Formula & Space group & System & measured & Method & Remark & Top optical phonon [cm⁻¹] \\
\hline
ordered Sn$_{0.125}$Ge$_{0.125}$Si$_{0.75}$ & Pmm2, orthorhombic & - & - & HSE & without LO-TO splitting & 493 \\
Lu$_{2}$IClBr$_{4}$ & P1, triclinic & - & - & PET-OMat-S+D3(BJ) (machine-learned potential) & without LO-TO splitting & 236 \\
CoInSi & P2$_{1}$/m, monoclinic & - & - & PET-OMat-S (machine-learned potential) & without LO-TO splitting & 400 \\
K$_{2}$AlH$_{5}$ & P4/mmm, tetragonal & - & - & HSE & without LO-TO splitting & 1517 \\
Mg$_{2}$ZrRh$_{4}$In & P4/mmm, tetragonal & - & - & GGA-PBEsol & without LO-TO splitting & 318 \\
YNiB$_{2}$ & Amm2, orthorhombic & - & - & CHGNet 0.3.0 (machine-learned potential) & without LO-TO splitting & 884 \\
In$_{5}$P$_{2}$As$_{2}$Sb & Cm, monoclinic & - & - & GFN1-xTB (tight binding) & without LO-TO splitting & 333 \\
PdAu$_{2}$Zn$_{2}$ & R$\bar{3}$m, rhombohedral & -1.5% (0001) biaxial strain & - & HSE & without LO-TO splitting & 190 \\
Zr$_{2}$As & I4/mmm, tetragonal & - & - & SOGGA11 & without LO-TO splitting & 262 \\
CdScAu2Si2 & P-6m2 & - & - & PET-OMAD-S (machine-learned potential) & without LO-TO splitting & 327 \\
LiMoOsAl & F$\bar{4}$3m, cubic & +1.2% (001) biaxial strain & - & GGA-PBEsol & without LO-TO splitting & 473 \\
HfAgCu & I4mm, tetragonal & - & - & r²SCAN & without LO-TO splitting & 178 \\
SBr & Aea2, orthorhombic & at 6 GPa & - & DFT-LDA & doubtful: it relaxed to a cell whose proportions differ from the given one's by over 8%; without LO-TO splitting & 536 \\
Sc$_{3}$In$_{3}$Al$_{2}$N$_{8}$ & P2/m, monoclinic & uniaxial strain ∥ [010]: -1% & - & r²SCAN & without LO-TO splitting & 681 \\
Sr$_{2}$BN$_{2}$I & R$\bar{3}$m, rhombohedral & - & - & r²SCAN & without LO-TO splitting & 1739 \\
Ag2TlBiCl6 & R3 & +2% biaxial strain in the (0001) plane & - & GGA-PBEsol & without LO-TO splitting & 249 \\
ZrSn$_{3}$S$_{6}$Se$_{2}$ & R$\bar{3}$m, rhombohedral & - & - & r²SCAN & without LO-TO splitting & 327 \\
BaBi$_{2}$S$_{4}$ & R$\bar{3}$m, rhombohedral & same cell size and shape as SrBi$_{2}$S$_{4}$ & - & rVV10 & without LO-TO splitting & 265 \\
NiAs-type AlAs & - & - & AlAs (zinc blende, F-43m): highest zone-centre phonon 363 cm⁻¹ (Raman) & DFT-LDA & without LO-TO splitting & 397 \\
Sc$_{2}$S$_{3}$ & C2/m, monoclinic & - & - & r²SCAN & without LO-TO splitting & 374 \\
Ga$_{2}$ZnGeN$_{4}$ & I$\bar{4}$, tetragonal & - & - & PET-OMAD-S (machine-learned potential) & without LO-TO splitting & 690 \\
CdZn4S5 & R3m & - & - & Stillinger-Weber (force field) & without LO-TO splitting & 463 \\
Ca$_{2}$SrI$_{6}$ & P$\bar{6}$2m, hexagonal & - & - & MACE-MPA-0+D3(BJ) (machine-learned potential) & without LO-TO splitting & 158 \\
TiVB$_{4}$ & Immm, orthorhombic & - & - & GGA-PBEsol & without LO-TO splitting & 930 \\
CuF$_{3}$ & R$\bar{3}$c, rhombohedral & +2.4% biaxial strain in (10$\bar{1}$0), no Poisson relaxation & - & WC & doubtful: the pseudopotential, basis or grid may have caused an error; without LO-TO splitting & 535 \\
ordered Mg$_{0.5}$Cd$_{0.5}$Se & P4/mmm, tetragonal & - & - & r²SCAN & without LO-TO splitting & 176 \\
ordered Ba$_{0.5}$Sr$_{0.5}$Te & R3m, rhombohedral & - & - & r²SCAN & without LO-TO splitting & 141 \\
MnCoSi$_{4}$ & P4/mmm, tetragonal & same cell size and shape as MnOsSi$_{4}$ & - & r²SCAN & without LO-TO splitting & 474 \\
Ti2CoAl8 & P4/mmm & - & - & EAM (force field) & without LO-TO splitting & 298 \\
LaAuS$_{2}$ & Pnnm, orthorhombic & - & - & GGA-PBEsol & without LO-TO splitting & 338 \\
Cd$_{6}$MgSe$_{3}$Te$_{4}$ & R3m, rhombohedral & - & - & r²SCAN & without LO-TO splitting & 304 \\
CdSc$_{2}$S$_{4}$ & P$\bar{4}$2m, tetragonal & same cell size and shape as CdAl$_{2}$S$_{4}$ & - & N12 & without LO-TO splitting & 418 \\